Calculated properties

## Ba3La3InO9 (R3)
SevenNet-l3i5 (machine-learned potential) results
remark: without LO-TO splitting
highest Γ-point phonon frequency: 589 cm^-1

## PmPo (Fm-3m)
r²SCAN results
remark: without LO-TO splitting
highest Γ-point phonon frequency: 125 cm^-1

## Co₆IrNi₅ (Cmmm, orthorhombic)
GGA-PBEsol results
remark: without LO-TO splitting
highest Γ-point phonon frequency: 280 cm^-1

## Pd₂Si (palladium silicide) (Fm3̄m, cubic)
DFT-LDA results
remark: without LO-TO splitting
highest Γ-point phonon frequency: 338 cm^-1

## Ba₂O₉SrZr₃ (Pmm2, orthorhombic)
rigid-ion Morse (force field) results
remark: doubtful; without LO-TO splitting
highest Γ-point phonon frequency: 879 cm^-1

## InAs (P63mc), on the lattice of InSb
PET-OMat-S+D3(BJ) (machine-learned potential) results
remark: without LO-TO splitting
highest Γ-point phonon frequency: 157 cm^-1
measured: unstrained InAs (F-43m): highest zone-centre phonon = 221.8 cm⁻¹ (polycrystal, 295 K, micro-Raman)

## Bi₂InZn₂ (I4/mmm, tetragonal)
PET-OMAD-S (machine-learned potential) results
remark: without LO-TO splitting
highest Γ-point phonon frequency: 145 cm^-1

## YTaO₄ (yttrium tantalate) (Cmc2₁, orthorhombic)
SevenNet-l3i5 (machine-learned potential) results
remark: without LO-TO splitting
highest Γ-point phonon frequency: 884 cm^-1
measured: YTaO4 (C2/c): highest zone-centre phonon = 825 cm⁻¹ (powder, Raman at room temperature)

## CoNi₃Si₅V₃ (R3m, rhombohedral)
MACE-MPA-0 (machine-learned potential) results
remark: without LO-TO splitting
highest Γ-point phonon frequency: 330 cm^-1

## CdK₂Sn (Cmcm, orthorhombic)
DFT-LDA results
remark: without LO-TO splitting
highest Γ-point phonon frequency: 201 cm^-1

## HfMn₄Sc₅ (P4/mmm, tetragonal)
GGA-PBEsol results
remark: without LO-TO splitting
highest Γ-point phonon frequency: 237 cm^-1

## CeMn3B2 (P6/mmm)
PET-OMat-S (machine-learned potential) results
remark: without LO-TO splitting
highest Γ-point phonon frequency: 614 cm^-1

## AgCuF₆ (R3̄, rhombohedral)
SevenNet-l3i5 (machine-learned potential) results
remark: without LO-TO splitting
highest Γ-point phonon frequency: 476 cm^-1

## Au₂BiIn₄ (I4mm, tetragonal)
PET-OMAD-S (machine-learned potential) results
remark: without LO-TO splitting
highest Γ-point phonon frequency: 112 cm^-1

## AuIr₃Y₄ (P4/mmm, tetragonal)
PET-OMat-S (machine-learned potential) results
remark: without LO-TO splitting
highest Γ-point phonon frequency: 221 cm^-1

## BaSbAsO6 (P312)
GGA-PBEsol results
remark: without LO-TO splitting
highest Γ-point phonon frequency: 677 cm^-1